Computed values

At the r²SCAN+D3(BJ)-ATM level, HfTaTi2N4 in Pmmm shows a calculated energy gap of 0.00 eV.

According to r²SCAN+D3(BJ), SnGe<sub>2</sub>O<sub>6</sub> in P-31m, no. 162 has a lowest zone-centre optic mode frequency (negative when imaginary) of 174.9 cm⁻¹, a ⟨ε<sub>∞</sub>⟩ of 4.072, a directionally averaged long-wavelength refractive index of 2.018 and a Δn (n<sub>e</sub> − n<sub>o</sub>) of -0.055.

When AgAlS2 (I-42d) at ambient pressure is measured, the band gap is 3.13 eV (single crystal, room-temperature gap). According to r²SCAN, chalcopyrite AgAlS2 in I-42d (at 1.5 GPa) has a calculated energy gap of 2.58 eV.

According to r²SCAN+D3(BJ), beta-As<sub>2</sub>Te<sub>3</sub> (-4.5% strain along [0001], no Poisson relaxation) has a mean nearest-neighbor separation of 2.845 angstrom, a shortest As–X distance (X in the first shell) of 2.818 angstrom and a maximum first-shell As–neighbour separation r<sub>max</sub> of 2.951 angstrom.